According to r²SCAN, rock-salt RbF (Fm-3m) has an electronic contribution to the dielectric constant from r2SCAN of 2.04. In experiments on RbF (Fm-3m), the electronic permittivity is 1.94 (low temperature).
At the r²SCAN level, Sr3Cd2As2Se2 (R-3m, No. 166) shows an electronic contribution to the dielectric constant from r2SCAN of 7.37.
According to r²SCAN, LiBiO3 (Pccn) has an electronic contribution to the dielectric constant from r2SCAN of 5.57.
According to r²SCAN, brannerite-type MgV2O6 (C2/m) has an electronic contribution to the dielectric constant from r2SCAN of 4.67.
According to r²SCAN, Nd3MgAlS7 (P63) has an electronic contribution to the dielectric constant from r2SCAN of 6.14.
At the r²SCAN level, Hf3SnO7 (P2_1/c, No. 14) shows an electronic contribution to the dielectric constant from r2SCAN of 5.14.
At the r²SCAN level, ordered Mg0.5Cd0.5As2 (F222, No. 22) shows an electronic contribution to the dielectric constant from r2SCAN of 10.45.
At the r²SCAN level, ordered AlSb0.5As0.5 (P-4m2, No. 115) shows an electronic contribution to the dielectric constant from r2SCAN of 9.36.
According to r²SCAN, RuSbS (Pbca, No. 61) has an electronic contribution to the dielectric constant from r2SCAN of 18.15.
At the r²SCAN level, RbCuHfS3 (Cmcm, No. 63) shows an electronic contribution to the dielectric constant from r2SCAN of 6.39.
At the r²SCAN level, Li2Ca6Mg3ZrS12 (C2, No. 5) shows an electronic contribution to the dielectric constant from r2SCAN of 4.77.
At the r²SCAN level, α-LiGaO2 (R-3m) shows an electronic contribution to the dielectric constant from r2SCAN of 3.46. Measurements on LiGaO2 (Pna21) find an electronic permittivity of 3.05 (along a).
At the r²SCAN level, ZnP6ON10 (C2/m, No. 12) shows an electronic contribution to the dielectric constant from r2SCAN of 4.29.
At the r²SCAN level, Ca2MgCdS4 (P4/mmm) shows an electronic contribution to the dielectric constant from r2SCAN of 5.70.
According to r²SCAN, K3SnPo3 (P2_1/c, No. 14) has an electronic contribution to the dielectric constant from r2SCAN of 6.37.
At the r²SCAN level, MgSnO3 (P-31c) shows an electronic contribution to the dielectric constant from r2SCAN of 3.51.
According to r²SCAN, HfGe2MoTe3O2F16 (C2, No. 5) has an electronic contribution to the dielectric constant from r2SCAN of 3.17.
According to r²SCAN, Ac2AsP (R-3m) has an electronic contribution to the dielectric constant from r2SCAN of 13.87.
According to r²SCAN, Ca3BiI3 (P2_1/m, No. 11) has an electronic contribution to the dielectric constant from r2SCAN of 4.95.
According to r²SCAN, Si3As2H6 (I-43m, No. 217) has an electronic contribution to the dielectric constant from r2SCAN of 3.31.
According to r²SCAN, GeSi35C36 (P3m1) has an electronic contribution to the dielectric constant from r2SCAN of 6.65.
At the r²SCAN level, LiAg5Br6 (P3m1, No. 156) shows an electronic contribution to the dielectric constant from r2SCAN of 3.88.
According to r²SCAN, Li5AuO4 (C2/m, No. 12) has an electronic contribution to the dielectric constant from r2SCAN of 3.57.
According to r²SCAN, BaWS4 (P21/c) has an electronic contribution to the dielectric constant from r2SCAN of 5.09.